Simulation summary

## RaTaSe3 in P63/mmc
r²SCAN+rVV10 results
net magnetization: 0.00 μB per atom

## Sb3Se4 in R-3m
r²SCAN+rVV10 results
net magnetization: 0.00 μB per atom

## B2 VFe
DFT (r2SCAN) results
net magnetization: 0.41 μB per atom
experiment: net moment 0.41 μB/atom (roughly)

## In4GeS3 in I4/mmm
DFT (r2SCAN) results
net magnetization: 0.00 μB per atom